Calculated properties

trigonal Pt-Au-Ag-Sn compound Pt4Au3Ag2Sn3 [P-3m1, trigonal] | optB88-vdW | density of states within about 0.4 eV of the Fermi level: 0.399 states/eV per atom
hexagonal Ta3Co3Ge2Si [P-6, hexagonal] | PBEsol | density: 12.21 g/cm³ | mean distance to the nearest neighbour: 2.424 Å | lattice constant a: 6.193 Å | lattice constant c: 3.657 Å | mean distance from the Ta site to its 15 nearest neighbours: 2.866 Å
orthorhombic CuVSSe [Pmm2, orthorhombic] | PBEsol | volume: 19.4 Å³/atom
rhombohedral B13C2 [R-3m, rhombohedral], -0.75% biaxial strain in the (10-10) plane | MACE-MPA-0 (machine-learned potential) | energy relative to the unstrained cell: 0.920 meV/atom | mean in-plane stress, positive in tension: -2.629 GPa
hcp Rh [P6_3/mmc, hexagonal], +1.6% uniaxial strain along [11-20] | PET-OMat-S (machine-learned potential) (remark: without LO-TO splitting) | highest zone-center phonon frequency: 246 cm-1
rhombohedral LiSbTe2 [R-3m, rhombohedral] | GW (G0W0@PBE) | calculated smallest direct gap: 1.118 eV
rhombohedral HfSi4CGe4 [R3m, rhombohedral] | PBEsol | volume: 18.8 Å³/atom
marshite (CuI), -2.25% biaxial strain in the (111) plane | PBEsol+D3 | hole mass (harmonic mean over directions): 0.433 m_e | energy relative to the unstrained cell: 6.229 meV/atom | mean in-plane stress, positive in tension: -1.742 GPa; vs measured: unstrained CuI (F-43m): hole mass = 1.4 m_e (from emission band temperature shift, exciton-electron collision emission)
trigonal Co-Pd compound Co6Pd [P-3m1, trigonal] | PBEsol | net magnetic moment: 1.42 μB/atom
monoclinic InScN2 (indium scandium nitride) [Cm, monoclinic] | PBEsol | density: 5.292 g/cm³ | mean distance to the nearest neighbour: 2.105 Å | lattice constant a: 12.46 Å | lattice constant b: 3.538 Å | lattice constant c: 8.221 Å | β of the conventional cell: 102.8 °
cinnabar (HgS) [P3_221, trigonal] | HSE06@PBE | calculated band gap: 1.91 eV; vs measured: band gap = 2.1 eV (red form)
orthorhombic VWN2 (vanadium tungsten nitride) [Pmm2, orthorhombic], at 5 GPa | PBE | density of states within about 0.2 eV of the Fermi level: 0.466 states/eV per atom | mean Fermi velocity: 4.076 10⁵ m/s
trigonal PtSSe [P3m1, trigonal], P3m1 order with 40% unlike pairs | PBE+D3(BJ) | density of states within about 0.4 eV of the Fermi level: 0.201 states/eV per atom | energy relative to the P3m1 order with 60% unlike pairs: 3.925 meV/atom
luzonite AlGa3As4 [P-43m] | PET-OMAD-S (machine-learned potential) (remark: without LO-TO splitting) | highest zone-center phonon frequency: 344 cm-1
AgCoO2 [R-3m], +3% shear strain between [0001] and [11-20] | PET-OMat-S+D3(BJ) (machine-learned potential) | energy relative to the unstrained cell: 0.520 meV/atom | shear stress: 0.623 GPa
tetragonal Na4LiF5 (sodium lithium fluoride) [I4/mmm, tetragonal], +2% biaxial strain in the (001) plane | PBE | lattice constant a: 3.338 Å | lattice constant c: 22.59 Å | density: 2.558 g/cm³ | mean distance to the nearest neighbour: 2.207 Å | shortest distance from Li to its first shell of neighbours: 2.081 Å | longest distance from Li to its first shell of neighbours: 2.360 Å
GeO2 [Pa-3] | MACE-MPA-0 (machine-learned potential) | energy relative to the rutile structure: 220.5 meV/atom
tetragonal KVO2 (potassium vanadium oxide) [P4/mmm, tetragonal] | PBE | net magnetic moment: 0.50 μB/atom
MgCd2ZnO4 [Pm], +3% uniaxial strain along [001] | PBE | mean electron effective mass: 0.14 m_e
trigonal Mg3Si2GeSb6 [P31m, trigonal] | MACE-MPA-0 (machine-learned potential) | volume: 32.2 Å³/atom
orthorhombic Ag-Cu-Al compound Ag2CuAl2 [Immm, orthorhombic], -0.5% biaxial strain in the (001) plane | PBE | density of states within about 0.2 eV of the Fermi level: 0.295 states/eV per atom | energy relative to the unstrained cell: 0.487 meV/atom | mean in-plane stress, positive in tension: -0.857 GPa
tetragonal YMnAs2 (yttrium manganese arsenide) [P4/nmm, tetragonal] | SevenNet-0 (machine-learned potential) | lowest optical phonon at the zone centre (negative if imaginary): 13.48 cm⁻¹
tetragonal Hg2CrO4 (mercury chromium oxide) [I4/mmm, tetragonal] | PBEsol (remark: doubtful: it includes the strain energy of another functional's geometry) | formation energy: -0.83 eV/atom
cubic SnGe5N8 [F-43m, cubic], -0.8% uniaxial strain along [001] | HSE06@PBE | calculated smallest direct gap: 2.607 eV
WMoRuO9 [P4mm], +1% biaxial strain in the (110) plane | PET-OMat-S (machine-learned potential) | energy relative to the unstrained cell: 1.629 meV/atom | mean in-plane stress, positive in tension: 2.020 GPa
rhombohedral KSbP2O8 [R-3, rhombohedral] | PET-OMat-S (machine-learned potential) | volume: 14.9 Å³/atom
trigonal CsCu3S2 (cesium copper sulfide) [P-3m1, trigonal], -3% uniaxial strain along [1-100] | PBE (remark: doubtful) | mean electron effective mass: 0.48 m_e
trigonal InGa3Se2S2 [P3m1, trigonal], at 1.5 GPa | PBE+D3(BJ) | change in volume: -4.255 %
monoclinic La3LiAu2O6 (lanthanum lithium gold oxide) [C2/m, monoclinic] | PBEsol (remark: doubtful) | mean electron effective mass: 2.96 m_e
monoclinic HfZr2Ti2N5 (hafnium zirconium titanium nitride) [C2/m, monoclinic] | PBE | density of states within about 0.2 eV of the Fermi level: 0.401 states/eV per atom
tetragonal Ag2TiMoO6 (silver titanium molybdenum oxide) [P4/mmm, tetragonal] | PBE | lattice constant a: 3.900 Å | lattice constant c: 7.872 Å | density: 6.317 g/cm³ | mean distance to the nearest neighbour: 2.061 Å
wurtzite BP | GFN1-xTB (tight binding) (remark: without LO-TO splitting) | highest zone-center phonon frequency: 789 cm-1; vs measured: BP (zinc blende, F-43m): highest zone-centre phonon = 794 cm⁻¹ (300 K, Raman scattering)